Computed values

| Compound | Symmetry | Case | Theory | Remark | Result | expt. |
|---|---|---|---|---|---|---|
| Ta3YO9 | Pnma | - | LDA | doubtful: it includes the strain energy of another functional's geometry | formation energy -3.44 eV per atom | - |
| AlGaIn2N4 | Amm2 | under uniaxial strain of +1% in the [100] direction | B3PW91 | - | theoretical band gap 2.17 eV | - |
| Al4P3Bi | I-42m | - | GFN1-xTB (tight binding) | without LO-TO splitting | highest zone-center phonon frequency 332 cm⁻¹ | - |
| HgMg5STe5 | Pmm2 | - | r²SCAN | - | hole mass (harmonic mean over directions) 0.530 m_e | - |
| ZnB2SiO6 | R-3 | constrained to the NiB2SiO6 lattice | r²SCAN | - | mean distance to the nearest neighbour 1.487 Å; mean distance from the Zn site to its 6 nearest neighbours 2.111 Å | - |
| lithium iodide (LiI) | P63/mmc | - | PBEsol+D3(BJ) | - | shear modulus (Hill average) 17.21 GPa; Young's modulus (Hill average) 42.73 GPa; Poisson's ratio (Hill average) 0.242; longitudinal speed of sound in a polycrystal 3.310 km/s; transverse speed of sound in a polycrystal 1.931 km/s | LiI (Fm-3m): transverse speed of sound 1.608 km/s (isotropic speed); LiI (NaCl structure, Fm-3m): shear modulus 10.89 GPa (polycrystal, 298 K, Voigt-Reuss-Hill average of single-crystal constants, from single-crystal elastic constants), Young's modulus 27.45 GPa (polycrystal, 298 K, Voigt-Reuss-Hill average of single-crystal constants, from single-crystal elastic constants), Poisson's ratio 0.262 (polycrystal, 298 K, Voigt-Reuss-Hill average of single-crystal constants, from single-crystal elastic constants), longitudinal speed of sound 2.844 km/s (polycrystal, derived from elastic constants and density, VRH average) |
| C3Se2 | Cmce | - | r2SCAN+D3(BJ) | - | hole mass (harmonic mean over directions) 0.619 m_e | - |
| CdGaSbS | R3m | - | WC | doubtful: it includes the strain energy of another functional's geometry | formation energy -0.37 eV per atom | - |
| GeHfO3 | Pm-3m | under 12 GPa pressure | MS-PBEl | doubtful | hole mass (harmonic mean over directions) 1.539 m_e | - |
| Co2Ti5Ta | P-4m2 | - | r²SCAN | without LO-TO splitting | highest zone-center phonon frequency 320 cm⁻¹ | - |
| Ni4PtRu2Mn | P4/mmm | - | GGA-PBEsol | - | bulk modulus 247 GPa | - |
| MgGeS2 | P4/mmm | - | r²SCAN | - | shear modulus (Hill average) 51.90 GPa; Young's modulus (Hill average) 126.1 GPa; elastic constant C11 142.8 GPa; elastic constant C12 53.53 GPa; elastic constant C13 25.45 GPa; elastic constant C33 169.6 GPa | - |
| AlZr3N | Cmcm | under uniaxial strain of +1.5% in the [001] direction | HSE06 | - | theoretical band gap 0.00 eV | - |
| AgNi2Sb | P4/mmm | - | HSE06 | - | elastic Debye temperature 270.4 K | - |
| IrRu | P-3m1 | - | GGA-PBEsol | - | volume 13.7 Å³ per atom | - |
| platinum ditelluride (PtTe2) | P63mc | - | LDA | doubtful: it includes the strain energy of another functional's geometry | formation energy -0.39 eV per atom | PtTe2 (P-3m1): formation enthalpy -14 kcal/mol (298 K) |
| Zr3S4Te2 | C2/m | - | rVV10 | - | density of states within about 0.2 eV of the Fermi level 0.187 states/eV per atom | - |
| Pd4Cu3Sn2 | C2/m | +2% biaxial strain in the (100) plane, other dimensions held | HISS | - | theoretical band gap 0.00 eV | - |
| TlBiAg2Se4 | C2/m | - | r²SCAN | - | mean distance from the Tl site to its 6 nearest neighbours 2.950 Å | - |
| BaHgAsF | P4/nmm | - | PET-MAD-S 1.6 (machine-learned potential) | - | elastic constant C44 19.49 GPa; Poisson's ratio (Hill average) 0.300; longitudinal speed of sound in a polycrystal 2.998 km/s; transverse speed of sound in a polycrystal 1.602 km/s; elastic Debye temperature 185.7 K | - |
| SbNSe | P21/c | +2% biaxial strain parallel to (001), zero out-of-plane strain | optB88-vdW | - | hole mass (harmonic mean over directions) 0.324 m_e | - |
| BiRhSe | P213 | (111) plane strained biaxially by +1% | GGA-PBEsol | - | energy relative to the unstrained cell 2.327 meV/atom; mean in-plane stress, positive in tension 1.857 GPa | - |
| YbNaCs2Cl6 | Fm-3m | +2.4% biaxial strain parallel to (001), zero out-of-plane strain | SOGGA11-X | 4f levels left out | theoretical smallest direct gap 8.142 eV | - |
| Nb2S3Te | - | sheet, -0.8% uniaxial strain along the shortest lattice vector | LDA | doubtful | work function 5.93 eV | - |